Simulation summary

According to optB88-vdW, Au1 Cu1 Sn2 (space group #44) (-0.5% [010] uniaxial strain) has a density of states within about 0.2 eV of the Fermi level of 0.345 states/eV per atom, an energy relative to the unstrained cell of 0.149 meV/atom and a uniaxial stress, positive in tension of -0.488 GPa.

According to DFT (PBE), As4 C1 Hf5 (space group #166) has a density of states within about 0.2 eV of the Fermi level of 0.376 states/eV per atom.

At the DFT (PBEsol) level, Cu1 Ni1 Se1 Te1 (space group #160) (under an applied pressure of 8 GPa) shows a density of states within about 0.2 eV of the Fermi level of 0.585 states/eV per atom and a mean Fermi velocity of 5.798 10⁵ m/s.

At the DFT (PBEsol) level, As4 Mo5 (space group #87) ([100]–[001] shear strain: +1.12%) shows a density of states within about 0.2 eV of the Fermi level of 0.469 states/eV per atom, an energy relative to the unstrained cell of 0.691 meV/atom and a shear stress of 1.186 GPa.

At the LDA (VWN) level, L10 FeNi (space group #123) (ε_biax = +2% in the (001) plane, all other strains zero) shows a density of states within about 0.2 eV of the Fermi level of 0.697 states/eV per atom, a mean Fermi velocity of 4.285 10⁵ m/s, a spin polarisation near the Fermi level of -37.41 % and a largest spin moment on one atom of 2.563 μB. When unstrained FeNi (alloy, Fm-3m) is measured, the ordered moment is 2.6 μB (for Fe, neutron diffuse scattering).

According to DFT (PBEsol), Ag1 In6 Ni3 (space group #156) ((112̄0) biaxial strain, ε = -1.2%) has a density of states within about 0.2 eV of the Fermi level of 0.256 states/eV per atom and a mean in-plane stress, positive in tension of -2.287 GPa.

At the DFT (LDA) level, MnAl (space group Pm-3m) (remark: doubtful) shows a density of states within about 0.2 eV of the Fermi level of 1.053 states/eV per atom, a mean Fermi velocity of 2.644 10⁵ m/s and a spin polarisation near the Fermi level of -81.42 %.

At the DFT (PBE) level, Hf3 N5 Ti1 Zr1 (space group #44) ([010]–[100] shear strain: +4.5%) shows a density of states within about 0.2 eV of the Fermi level of 0.345 states/eV per atom, an energy relative to the unstrained cell of 9.184 meV/atom and a shear stress of 5.828 GPa.

At the DFT (PBE) level, ordered PtGe₀.₅Si₀.₅ (space group #26) shows a density of states within about 0.2 eV of the Fermi level of 0.253 states/eV per atom.

According to DFT (r2SCAN), half-Heusler HoPtSb has a density of states within about 0.2 eV of the Fermi level of 2.030 states/eV per atom, a mean Fermi velocity of 0.935 10⁵ m/s, a spin polarisation near the Fermi level of -89.36 % and a largest spin moment on one atom of 3.646 μB.

At the DFT (PBE) level, Ni2 Sc2 Sn1 (space group #127) ([001] axis strained by +1.5%, remaining dimensions unchanged) shows a density of states within about 0.2 eV of the Fermi level of 0.725 states/eV per atom, an energy relative to the unstrained cell of 1.464 meV/atom and a uniaxial stress, positive in tension of 1.917 GPa.

At the DFT (LDA) level, Co1 Ru1 Si4 (space group #166) (under an applied pressure of 6 GPa) shows a density of states within about 0.2 eV of the Fermi level of 0.347 states/eV per atom.

According to DFT (r2SCAN), Co2 Ge1 Ni2 Pb1 (space group #156) has a density of states within about 0.2 eV of the Fermi level of 0.849 states/eV per atom.

According to TPSS, ordered Sb₀.₅P₁.₅Ga (space group #44) (under an applied pressure of 8 GPa) has a density of states within about 0.2 eV of the Fermi level of 0.351 states/eV per atom.

At the DFT (r2SCAN) level, La1 Lu1 O6 Ti2 (space group #121) shows a density of states within about 0.2 eV of the Fermi level of 0.582 states/eV per atom.

According to DFT (PBEsol), As2 Sc1 V1 (space group #166) has a density of states within about 0.2 eV of the Fermi level of 0.969 states/eV per atom, a mean Fermi velocity of 2.060 10⁵ m/s, a spin polarisation near the Fermi level of 72.23 % and a largest spin moment on one atom of 1.552 μB.

At the TPSS level, Cr3Si (space group Pm-3n) shows a density of states within about 0.2 eV of the Fermi level of 0.701 states/eV per atom.

At the DFT (PBEsol) level, P2 Se1 (space group #141) shows a density of states within about 0.2 eV of the Fermi level of 0.361 states/eV per atom.

According to LDA (VWN), ordered Ta₀.₂₅Nb₀.₇₅C (space group #65) has a density of states within about 0.2 eV of the Fermi level of 0.349 states/eV per atom.

According to DFT (PBE), anti-NiAs-type niobium nitride has a density of states within about 0.2 eV of the Fermi level of 0.317 states/eV per atom, a shear modulus (Hill average) of 180.8 GPa, a Young's modulus (Hill average) of 453.1 GPa, an energy relative to the WC type structure of 153.9 meV/atom, a Poisson's ratio (Hill average) of 0.253 and a longitudinal speed of sound in a polycrystal of 8.205 km/s. Experimentally, NbN (hexagonal epsilon, P63/mmc) has a shear modulus of 201 GPa (ceramic, 300 K, ultrasonic measurements). Experimentally, NbN (hexagonal epsilon-NbN, P63/mmc) has a Poisson's ratio of 0.272 (ceramic, 300 K, ultrasonic interferometry) and a longitudinal speed of sound of 8.77 km/s (ceramic, 300 K, ultrasonic interferometry). Experimentally, NbN (hexagonal) has a Young's modulus of 480 GPa.

At the optB88-vdW level, Hf2 Ni1 Si4 Zr1 (space group #6) (+2% [010] uniaxial strain) shows a density of states within about 0.2 eV of the Fermi level of 0.508 states/eV per atom.

According to MS2, C3 Hf1 N1 Zr3 (space group #160) has a density of states within about 0.2 eV of the Fermi level of 0.160 states/eV per atom.

According to DFT (r2SCAN), YCo2Ge2 (space group I4/mmm) has a density of states within about 0.2 eV of the Fermi level of 0.483 states/eV per atom.

At the DFT (r2SCAN) level, a two-dimensional (2D) nanosheet of Cu1 O2 Sn1 (remark: doubtful) shows a density of states within about 0.2 eV of the Fermi level of 0.222 states/eV per atom.